- Ta₃AlC₂ MAX phase: LDA cell parameter a 3.064 angstrom, lattice parameter c 19.01 angstrom [experiment: a = 3.09, c = 19.135 Å (293 K, diffraction)]
- C15 HfMo₂, neutral antisite molybdenum on the hafnium sublattice (MoHf), 24-atom supercell, Hf-rich conditions: SevenNet-l3i5 (machine-learned potential) ΔEf 1.43 eV
- AgPb (Pm3̄m): PBE stiffness matrix element C44 12.95 GPa, νH 0.436
- Ti2SiSn (Pmn21): PBE cell parameter a 3.825 angstrom, cell parameter along the b axis 6.943 angstrom, lattice parameter c 5.360 angstrom, calculated density 5.658 g cm⁻³, mean NN distance 2.627 angstrom, separation of the closest pair of atoms 2.594 angstrom
- Si₃C₂Ge (Pm), tin substitutional on germanium (SnGe) (site 1 of 2), on 1 of 4 sublattice sites: PBE electronic density of states near the Fermi level (within about 0.4 eV) 0.175 states/eV per atom
- Ga₂AlSb₃ (P3m1), (112̄0) surface plane, 8.8 Å slab: PBE surface energy 0.47 J/m^2
- TaWO₄ (Cmmm), (010) surface plane, 7.1 Å slab: PBE surface energy 1.13 J/m^2
- Cu3P (P-3c1), neutral Cu-on-P antisite, 24-atom cell, P-rich: PET-MAD-S 1.6 (machine-learned potential) ΔEf 0.79 eV